Computed values

crystal & space group & case & observed & theory & remark & result \\
\hline
CoPdGe$_2$ & P2$_1$, monoclinic & - & - & LDA & - & formation energy from the elements -0.25 eV atom⁻¹ \\
InGa$_2$N$_2$As & I-4m2, tetragonal & - & - & PBE+D3(BJ) & - & theoretical energy gap 0.00 eV \\
YInAl$_2$N$_4$ & P2/m, monoclinic & - & - & PBEsol & - & mean In-site bond distance (CN = 6) 2.316 Å \\
HfNbO4 & Pc & - & - & RPBE & doubtful: it includes the strain energy of another functional's geometry & formation energy from the elements -2.95 eV atom⁻¹ \\
In2MoO6 & P42/mnm & - & - & WC & - & atomic volume 12.3 Å³ per atom \\
TaNbO5 & Pmn21 & - & - & r2SCAN & - & theoretical direct band gap 3.134 eV \\
Zn4Ga2O7 & P63/mmc & +0.75% uniaxial strain along [11-20] & - & MACE-MPA-0 (machine-learned potential) & - & atomic volume 11.8 Å³ per atom \\
HfTiB$_2$ & R-3m, rhombohedral & - & - & PBE & - & atomic volume 12.9 Å³ per atom \\
HfVSe$_4$ & P2/m, monoclinic & - & - & PBE+D3(BJ) & doubtful: the average over energy may be far from the value at the Fermi level itself, and can even change the other way & DOS within ~0.2 eV of E$_F$ 0.454 states/eV per atom \\
Sb$_2$FeAlO$_6$ & C2/m, monoclinic & - & - & PBEsol & - & ρ 6.372 g/cm³; avg. NN distance r$_{NN}$ 1.923 Å; lattice parameter a 5.596 Å; b-axis length 5.256 Å; c lattice constant 7.483 Å; angle β between the conventional lattice vectors a and c 90.12 degrees \\
HfSnO4 & P21/c & +2% uniaxial strain along [001] & - & SevenNet-l3i5 (machine-learned potential) & - & total energy per atom referenced to zero strain 2.514 meV atom⁻¹; uniaxial stress (+ tensile, − compressive) 3.207 GPa \\
Cu$_3$ISn$_2$N & R3m, rhombohedral & - & - & PBEsol & - & DOS within ~0.2 eV of E$_F$ 0.366 states/eV per atom \\
In$_3$Se$_2$S & - & ultrathin sheet & - & PBEsol & - & average electron effective mass 0.20 mₑ \\
NbMoCN & P3m1, trigonal & - & - & SevenNet-l3i5 (machine-learned potential) & without LO-TO splitting & highest optical phonon frequency at Γ 525 cm^-1 \\
Sn2GeSi7 & R3m & - & - & PBEsol & - & atomic volume 22.9 Å³ per atom \\
YHg & Pm-3m & +2% biaxial strain in the (001) plane & - & PET-OMat-S (machine-learned potential) & without LO-TO splitting & highest optical phonon frequency at Γ 86 cm^-1 \\
YSc$_4$GaN$_6$ & Cm, monoclinic & - & - & AM05 & - & theoretical energy gap 0.36 eV \\
AuSn$_2$Sb$_2$ & P-3m1, trigonal & at 2 gigapascals & - & r2SCAN+rVV10 & - & DOS within ~0.2 eV of E$_F$ 0.481 states/eV per atom \\
cubic double perovskite Sr$_2$AlSbO$_6$ & - & under uniaxial strain of +2.25% in the [110] direction & - & PET-OMat-S (machine-learned potential) & - & atomic volume 12.3 Å³ per atom \\
hafnium silicate (HfSiO$_4$) & P-6m2, hexagonal & (0001) in-plane biaxial strain of -3% & - & AM05 & - & hole effective mass (harmonic mean over directions) 1.841 mₑ \\
rhombohedral graphite (carbon) & R-3m, rhombohedral & initial space group C2/m & C (diamond, Fd-3m): shear modulus 535.7 GPa, Young's modulus 1000 GPa (298 K), Poisson's ratio 0.07 (indenter) & LDA & - & G$_{VRH}$ 117.0 GPa; Young's modulus (Voigt–Reuss–Hill average) 281.8 GPa; structural energy difference relative to the P63/mmc form 0.16 meV atom⁻¹; Poisson's ratio (Voigt–Reuss–Hill average) 0.204 \\
BiRuFe$_2$O$_6$ & R3, rhombohedral & - & - & PBEsol & - & lattice parameter a 5.285 Å; c lattice constant 14.01 Å; ρ 7.613 g/cm³; avg. NN distance r$_{NN}$ 1.978 Å \\
SnSi3C2Ge2 & Cmm2 & - & - & GFN1-xTB (tight binding) & without LO-TO splitting & highest optical phonon frequency at Γ 751 cm^-1 \\
GeSi$_4$C$_5$ & P3m1, trigonal & - & - & PET-MAD-S 1.6+D3(BJ) (machine-learned potential) & - & atomic volume 10.6 Å³ per atom \\
Tb$_2$FeGe$_4$ & Cmcm, orthorhombic & - & - & PBE & - & atomic volume 20.0 Å³ per atom \\
Ti$_2$ZrMoSi$_4$ & C2/m, monoclinic & - & - & MACE-MPA-0 (machine-learned potential) & - & wavenumber of the lowest-lying optical phonon at the Brillouin zone centre (negative if imaginary) 57.78 cm^-1 \\
PbSn$_3$O$_4$ & Cm, monoclinic & - & - & GW (G0W0 from PBE) & - & theoretical direct band gap 1.862 eV \\
Co$_3$Al$_2$C & P4$_3$32, cubic & - & - & PBE & - & net magnetization 0.00 μB per atom \\
TaNb$_2$B$_2$ & P4/mbm, tetragonal & - & - & PBE & - & DOS within ~0.2 eV of E$_F$ 0.275 states/eV per atom \\
Zr2Sn2Te3Se5 & - & sheet & - & PBE & - & formation energy from the elements -0.66 eV atom⁻¹ \\
Y$_3$Ag$_4$ & R-3, rhombohedral & - & - & LDA & - & theoretical energy gap 0.00 eV \\
MgMnGe & P4/nmm, tetragonal & -2.25% strain along the [001] axis, no transverse cell relaxation & unstrained MgMnGe (P4/nmm): ordered moment 2.9 μB (powder, for Mn, 2 K, neutron diffraction) & PBE & - & DOS within ~0.2 eV of E$_F$ 0.577 states/eV per atom; spin polarization ratio near the Fermi energy -26.75 %; highest spin magnetic moment among all atomic sites 2.153 μB; total energy per atom referenced to zero strain 4.660 meV atom⁻¹; uniaxial stress (+ tensile, − compressive) -3.994 GPa \\